First-principles data

crystal & space group & case & method & remark & result & measured \\
\hline
orthorhombic Al1 Mo3 Nb3 Pt1 & Pmm2, no. 25 & - & r²SCAN+rVV10 & - & density of states within about 0.2 eV of the Fermi level 1.137 states/eV per atom & - \\
RbKCu2O4 & Amm2 & +0.8% biaxial strain in the (001) plane & PBEsol & - & energy relative to the unstrained cell 0.649 meV/atom; mean in-plane stress, positive in tension 0.782 GPa & - \\
In3Ga2AlSb6 & P3m1 & - & PBEsol & - & formation energy -0.06 eV/atom & - \\
orthorhombic Al3 As1 Sb2 & Imm2, no. 44 & - & RPBE & - & hole mass (harmonic mean over directions) 0.175 m_e; shear modulus (Hill average) 32.58 GPa; Young's modulus (Hill average) 80.70 GPa & - \\
tetragonal ordered MgS0.25Se0.25Te0.5 & P-42m, no. 111 & (001) in-plane biaxial strain of -1% & PBEsol & - & static dielectric constant 7.6 & - \\
NiSi2 & Fm-3m & +2.4% biaxial strain in the (001) plane, other dimensions held & GFN1-xTB (tight binding) & - & lowest optical phonon at the zone centre (negative if imaginary) 130.9 cm⁻¹ & - \\
tetragonal Ca1 Ge1 Li2 O4 & I-42m, no. 121 & (001) in-plane biaxial strain of -1.5% & PBEsol & - & strain normal to the (001) plane 2.620 % & - \\
zinc-blende Si0.5Ge0.5 & - & (001) in-plane biaxial strain of -0.75% & Tersoff (force field) & - & volume 21.1 Å³/atom & - \\
rhombohedral C1 Nb1 Si1 V1 & R3m, no. 160 & keeping the TiNbCSi lattice & PBEsol & - & calculated band gap 0.00 eV & - \\
monoclinic Cr3 Mn1 O16 P4 & Pm, no. 6 & - & r2SCAN & - & net magnetic moment 0.54 μB/atom & - \\
In2GaSb3 & I-4m2 & - & PET-MAD-S 1.6 (machine-learned potential) & - & volume 32.9 Å³/atom & - \\
H-LaBO3 & P21/m, no. 11 & - & PBE & - & formation energy -3.11 eV/atom & - \\
monoclinic Mg6 S1 Te5 & Cm, no. 8 & - & PET-OMat-S (machine-learned potential) & - & shear modulus (Hill average) 12.75 GPa; Young's modulus (Hill average) 34.23 GPa & - \\
rhombohedral Au1 Pd1 & R-3m, no. 166 & (10-10) in-plane biaxial strain of +2.4% & PBEsol & - & volume 16.0 Å³/atom & - \\
Ti5TaAl2C4 & P3m1 & -1.2% biaxial strain in the (0001) plane & revTPSS & - & density of states within about 0.4 eV of the Fermi level 0.330 states/eV per atom & - \\
tetragonal Al1 Nb1 O4 & P-4m2, no. 115 & under 8 GPa & mBJ & doubtful & hole mass (harmonic mean over directions) 1.197 m_e & - \\
orthorhombic Ba2 O6 Sn1 Ti1 & Amm2, no. 38 & under uniaxial strain of +2.4% in the [100] direction & PBEsol & without LO-TO splitting & highest zone-center phonon frequency 682 cm-1 & - \\
TaNbN2 & C2 & +0.5% biaxial strain in the (010) plane & PET-MAD-S 1.6 (machine-learned potential) & - & volume 11.5 Å³/atom & - \\
C & Fd-3m & at 6 GPa & PBE & - & volume 5.6 Å³/atom & C (Fd-3m) at ambient pressure: volume 5.67 Å³/atom (313 K, diffraction) \\
monoclinic As2 Ga3 P1 & Cm, no. 8 & - & PBE & - & calculated band gap 0.88 eV & - \\
orthorhombic B4 Mn1 Mo1 & Pmmm, no. 47 & - & PBEsol & - & density of states within about 0.4 eV of the Fermi level 0.432 states/eV per atom; largest spin moment on one atom 2.158 μB & - \\
Pt8Ge3Si5 & Cm & - & r2SCAN & doubtful: it includes the strain energy of another functional's geometry & formation energy -0.60 eV/atom & - \\
monoclinic ordered Ge0.5Si0.5O2 & C2/m, no. 12 & under 1.5 GPa & PBEsol & - & lattice constant a 8.597 Å; lattice constant b 5.562 Å; lattice constant c 8.623 Å; density 5.307 g/cm³; mean distance to the nearest neighbour 1.805 Å; shortest distance from O to its first shell of neighbours 1.761 Å & - \\
trigonal ordered Sn0.375Si0.125Ge0.5 & P3m1, no. 156 & - & PET-OMat-S (machine-learned potential) & - & volume 28.0 Å³/atom & - \\
monoclinic As3 Li1 Na2 S6 & P2/m, no. 10 & - & PBEsol & doubtful: it includes the strain energy of another functional's geometry & formation energy -0.45 eV/atom & - \\
orthorhombic Mo1 Re1 S4 & Pmma, no. 51 & under uniaxial strain of +3% in the [010] direction & PBE+D3(BJ) & - & energy relative to the unstrained cell 5.713 meV/atom; uniaxial stress, positive in tension 3.110 GPa & - \\
ZrPtNi2Si4 & Pm & - & PBEsol & - & volume 14.0 Å³/atom & - \\
orthorhombic Al1 Ga2 Sb3 & Imm2, no. 44 & under 3 GPa & GLLB-SC & - & calculated smallest direct gap 1.119 eV & - \\
tetragonal ordered Ga0.5In0.5BAs2 & P4/mmm, no. 123 & - & PBEsol & - & volume 17.0 Å³/atom & - \\
tetragonal ordered NbVGe0.5Si0.5 & P4mm, no. 99 & - & SevenNet-l3i5 (machine-learned potential) & - & elastic constant C11 211.9 GPa; elastic constant C12 214.2 GPa; elastic constant C13 149.3 GPa; elastic constant C33 388.9 GPa; elastic constant C44 72.70 GPa & - \\
BiTaO4 & I41/a & - & PBE & - & formation energy -2.20 eV/atom & - \\
trigonal Al1 B1 N2 & P3m1, no. 156 & - & rev-vdW-DF2 & - & formation energy -0.72 eV/atom & - \\